{"formula": "ZnTl2SiP4", "sg": "I-42m, tetragonal", "xc": "DFT (PBEsol)", "θD^el [K]": 293.0}
{"formula": "ordered Mg0.75Zn0.25O", "sg": "R-3m, rhombohedral", "case": "-1.5% uniaxial strain parallel to [0001]", "xc": "r2SCAN meta-GGA", "calculated band-gap energy [eV]": 4.22}
{"formula": "YAu2Ge2", "sg": "I4/mmm, tetragonal", "xc": "r2SCAN meta-GGA", "mean atomic volume [A^3/atom]": 19.8}
{"formula": "Sr2CrTaO6", "sg": "I4/m", "xc": "r2SCAN meta-GGA", "remark": "not the ground state; doubtful", "hole effective mass (harmonic mean over directions) [m_0]": 3.020}
{"formula": "HfTi4Se10", "sg": "P-3m1", "case": "on the lattice of HfZr4Se10", "xc": "N12", "N(E) within ~0.4 eV of EF [states/eV per atom]": 0.573}
{"formula": "MnHfCl6", "sg": "R-3, rhombohedral", "xc": "WC", "remark": "doubtful", "electron effective mass m* [m_0]": 1.26}
{"formula": "Ta7Mo", "sg": "Cmmm, orthorhombic", "xc": "rev-vdW-DF2", "N(E) within ~0.2 eV of EF [states/eV per atom]": 1.194}
{"formula": "BAl3P3Sb", "sg": "Amm2, orthorhombic", "xc": "r2SCAN meta-GGA", "calculated minimum direct band gap [eV]": 1.201}
{"formula": "ordered TlCd0.5Zn0.5F3", "sg": "P4/mmm, tetragonal", "xc": "DFT-LDA", "remark": "doubtful", "hole effective mass (harmonic mean over directions) [m_0]": 0.831}
{"formula": "Hf2TaSe4Te2", "sg": "P3m1", "case": "-1% uniaxial strain along [1-100]", "xc": "v2-sregTM", "N(E) within ~0.2 eV of EF [states/eV per atom]": 0.376}
{"formula": "Mg3Au2Cu", "sg": "Cmmm, orthorhombic", "case": "same cell size and shape as Mg3Ir2Cu", "xc": "r2SCAN+rVV10", "N(E) within ~0.2 eV of EF [states/eV per atom]": 0.249}
{"formula": "calcite-type GaBO3", "xc": "r2SCAN meta-GGA", "mean atomic volume [A^3/atom]": 8.6, "measured": "volume = 8.53 Å³/atom (100 K, diffraction)"}
{"formula": "K2PbGeBr6", "sg": "R3, rhombohedral", "case": "at a pressure of 6 GPa", "xc": "PET-MAD-S 1.6 (machine-learned potential)", "remark": "without LO-TO splitting", "highest-frequency Γ mode without LO–TO splitting [1/cm]": 207}
{"formula": "AlClI2", "sg": "P1, triclinic", "xc": "r2SCAN+D4", "remark": "doubtful: it includes the strain energy of another functional's geometry", "heat of formation [eV/atom]": -1.21}
{"formula": "SnSe", "sg": "Fmm2, orthorhombic", "case": "at a pressure of 2 GPa", "xc": "HSE06 hybrid DFT", "N(E) within ~0.2 eV of EF [states/eV per atom]": 0.045}
{"formula": "TaVCr4Ga2", "sg": "I4/mmm", "xc": "DFT (PBEsol)", "remark": "doubtful", "heat of formation [eV/atom]": 0.01}
{"formula": "YPdAg4", "sg": "R3m, rhombohedral", "xc": "MACE-MPA-0 (machine-learned potential)", "stiffness matrix element C44 [GPa]": 32.26, "Poisson's ratio (Voigt–Reuss–Hill average)": 0.336, "speed of sound (longitudinal, polycrystalline) [km/s]": 3.894, "isotropic aggregate VS [km/s]": 1.934, "θD^el [K]": 240.1}
{"formula": "TiFe5", "sg": "Cmmm, orthorhombic", "xc": "r2SCAN meta-GGA", "remark": "doubtful", "N(E) within ~0.4 eV of EF [states/eV per atom]": 0.684, "spin polarization near the Fermi level [%]": -48.07, "maximum atom-resolved spin moment [μB]": 2.609}
{"formula": "Hf2ZrRh6Ga3", "sg": "Immm, orthorhombic", "xc": "HSE06 hybrid DFT", "heat of formation [eV/atom]": -1.15}
{"formula": "AlIn2Se2P2", "sg": "C2/m, monoclinic", "xc": "DFT (PBEsol)", "remark": "without LO-TO splitting", "highest-frequency Γ mode without LO–TO splitting [1/cm]": 320}
{"formula": "L12 NbIr3", "case": "biaxially strained by +1.5% in the (001) plane", "xc": "r2SCAN meta-GGA", "N(E) within ~0.2 eV of EF [states/eV per atom]": 0.362, "⟨vF⟩ [10⁵ m/s]": 6.364, "energy difference ΔE with respect to the unstrained lattice [meV/atom]": 12.23, "average in-plane normal stress (+ tensile, − compressive) [GPa]": 8.528}
{"formula": "MoVS2Se2", "sg": "P3m1", "case": "at 4 GPa", "xc": "HSE06+D3(BJ)", "mean atomic volume [A^3/atom]": 16.6}
{"formula": "PdPtNi8", "sg": "P4/m, tetragonal", "xc": "r2SCAN+rVV10", "remark": "doubtful: it includes the strain energy of another functional's geometry", "heat of formation [eV/atom]": -0.02}
{"formula": "ScCu2Ga4", "sg": "R-3m, rhombohedral", "xc": "DFT (PBEsol)", "lowest optical-branch frequency at the BZ center (negative for an imaginary mode) [1/cm]": 82.21}
{"formula": "Ga2Al2N3As", "sg": "Cmm2", "xc": "r2SCAN meta-GGA", "mean atomic volume [A^3/atom]": 13.4}
{"formula": "ordered CsMgP0.5Sb0.5", "sg": "P4mm, tetragonal", "xc": "TPSS", "mean atomic volume [A^3/atom]": 33.6}
{"formula": "ordered Cd0.2Hg0.2Zn0.6S0.6Te0.4", "sg": "Cm, monoclinic", "xc": "mBEEF", "remark": "doubtful: it includes the strain energy of another functional's geometry", "energy relative to the composition-weighted average of Cd2Zn3S3Te2 and Hg2Zn3S3Te2 in their Cm forms [meV/atom]": 0.564}
{"formula": "CaNb2O6", "sg": "C2/m, monoclinic", "case": "biaxially strained by -1% in the (001) plane", "xc": "BEEF-vdW", "energy difference ΔE with respect to the unstrained lattice [meV/atom]": 1.946, "average in-plane normal stress (+ tensile, − compressive) [GPa]": -1.972}
{"formula": "InYTe2", "sg": "Cm, monoclinic", "xc": "HSE06 hybrid DFT", "calculated band-gap energy [eV]": 0.51}
{"formula": "V2NiPd5", "sg": "I4/mmm, tetragonal", "xc": "DFT-LDA", "N(E) within ~0.2 eV of EF [states/eV per atom]": 1.196, "spin polarization near the Fermi level [%]": 92.04, "maximum atom-resolved spin moment [μB]": 1.185}
{"formula": "BaPtZnIn", "sg": "R3m, rhombohedral", "xc": "vdW-DF3-opt2", "remark": "doubtful: it includes the strain energy of another functional's geometry", "heat of formation [eV/atom]": -0.55}
{"formula": "Y2VPt3", "sg": "R-3m", "xc": "r2SCAN meta-GGA", "heat of formation [eV/atom]": -1.00}